## tetragonal In5P2As2Sb in I-4m2
PET-MAD-S 1.6 (machine-learned potential) results
elastic constant C44: 34.28 GPa
Poisson's ratio (Hill average): 0.305
Vickers hardness (empirical estimate): 3.791 GPa
longitudinal speed of sound in a polycrystal: 4.114 km/s
transverse speed of sound in a polycrystal: 2.179 km/s
elastic Debye temperature: 237.4 K

## rhombohedral Hg2Zn3S5 in R3m
Stillinger-Weber (force field) results
elastic constant C44: 22.39 GPa
Poisson's ratio (Hill average): 0.355
longitudinal speed of sound in a polycrystal: 4.618 km/s
transverse speed of sound in a polycrystal: 2.192 km/s
elastic Debye temperature: 262.7 K

## rhombohedral MoSeTe in R3m
SevenNet-0+D3(BJ) (machine-learned potential) results
elastic constant C44: 10.87 GPa
Poisson's ratio (Hill average): 0.340

## trigonal In2TeS in P3m1
PET-OMat-S+D3(BJ) (machine-learned potential) results
elastic constant C44: 9.65 GPa

## hexagonal Mo3InTe3 in P63/m
PET-OMAD-S (machine-learned potential) results
elastic constant C44: 25.19 GPa
Poisson's ratio (Hill average): 0.240
longitudinal speed of sound in a polycrystal: 2.998 km/s
transverse speed of sound in a polycrystal: 1.753 km/s
elastic Debye temperature: 198.7 K

## In2AsP in P3m1
PBE results
elastic constant C44: 22.56 GPa
Poisson's ratio (Hill average): 0.282
longitudinal speed of sound in a polycrystal: 4.223 km/s
transverse speed of sound in a polycrystal: 2.326 km/s
elastic Debye temperature: 254.2 K

## ScTaC2 in R-3m
PET-MAD-S 1.6 (machine-learned potential) results
elastic constant C44: 176.0 GPa

## Ti3CN2 in P-3m1
PET-MAD-S 1.6 (machine-learned potential) results
elastic constant C44: 189.2 GPa

## HfTiSiGeO8 in I-4m2
SevenNet-l3i5 (machine-learned potential) results
elastic constant C44: 83.72 GPa
highest zone-centre vibration of the computed cell: 985.4 cm⁻¹
energy of mixing from HfTiSi2O8 and HfTiGe2O8 in the I-4m2 structure: -3.623 meV/atom
Poisson's ratio (Hill average): 0.323
longitudinal speed of sound in a polycrystal: 7.643 km/s
transverse speed of sound in a polycrystal: 3.904 km/s

## tetragonal MoV4Si3 in I4/mcm
PET-MAD-S 1.6 (machine-learned potential) results
elastic constant C44: 86.05 GPa
highest zone-centre vibration of the computed cell: 510.3 cm⁻¹
Poisson's ratio (Hill average): 0.249
longitudinal speed of sound in a polycrystal: 7.572 km/s
transverse speed of sound in a polycrystal: 4.379 km/s
elastic Debye temperature: 611.3 K

## rhombohedral InAlO3 in R3c
SevenNet-l3i5+D3(BJ) (machine-learned potential) results
elastic constant C44: 89.83 GPa
highest zone-centre vibration of the computed cell: 689.3 cm⁻¹
Poisson's ratio (Hill average): 0.264
longitudinal speed of sound in a polycrystal: 7.051 km/s
transverse speed of sound in a polycrystal: 3.993 km/s
elastic Debye temperature: 607.0 K

## ferroelectric LiNbO3 in R3c
CHGNet 0.3.0 (machine-learned potential) results
elastic constant C44: 43.03 GPa
Poisson's ratio (Hill average): 0.297
longitudinal speed of sound in a polycrystal: 5.833 km/s
transverse speed of sound in a polycrystal: 3.131 km/s
elastic Debye temperature: 465.8 K
experimental value: C44 = 59.5 GPa (trigonal ferroelectric, point group 3m, single crystal, 298 K, impedance spectroscopy resonance), Poisson's ratio = 0.25, longitudinal speed of sound = 7.4 km/s, transverse speed of sound = 3.777 km/s (trigonal, single crystal, 293 K, Hill average of single-crystal constants, adiabatic, resonance), Debye temperature = 560 K (hexagonal, single crystal)

## rhombohedral BiSbSTe2 in R3m
PET-MAD-S 1.6+D3(BJ) (machine-learned potential) results
elastic constant C44: 19.92 GPa

## rhombohedral MgHgSeTe in R3m
PET-OMat-S (machine-learned potential) results
elastic constant C44: 12.01 GPa
Poisson's ratio (Hill average): 0.335

## tetragonal Mg2PtAg in P4/mmm
MACE-MPA-0 (machine-learned potential) results
elastic constant C44: 53.36 GPa
Poisson's ratio (Hill average): 0.315

## TaP in P-6m2
PET-OMAD-S (machine-learned potential) results
elastic constant C44: 191.0 GPa